compound & symmetry & system & measured & functional & volume [Å³/atom] \\
\hline
Ti3HfZn4 & P4/mmm & - & - & PBEsol & 15 \\
NaRb2TeF & P4/mmm & - & - & PBEsol+D3 & 29 \\
In & I4/mmm & -1.5% biaxial strain in the (100) plane & unstrained In (I4/mmm): volume 25.49 Å³/atom (diffraction) & PET-OMat-S (machine-learned potential) & 27 \\
AlSCl & P3m1 & +1% uniaxial strain along [1-100] & - & r2SCAN+D3(BJ) & 23 \\
Ni$_{2}$Rh$_{4}$Ti$_{2}$B & I4/mmm, No. 139 & - & - & r²SCAN & 13 \\
AlKCs$_{2}$Cl$_{6}$ & Fm$\bar{3}$m, No. 225 & - & - & PET-OMAD-S (machine-learned potential) & 29 \\
Zn$_{2}$PdTi & Imm2, No. 44 & - & - & r²SCAN & 14 \\
NiTiZrSi$_{3}$ & Amm2, No. 38 & - & - & LDA & 15 \\
SiSn & P-6m2 & -2% biaxial strain in the (0001) plane & - & PBEsol & 26 \\
SrNbSbO6 & Cm & - & - & r²SCAN & 15 \\
Ga3AlN2P2 & Cm & - & - & r²SCAN & 15 \\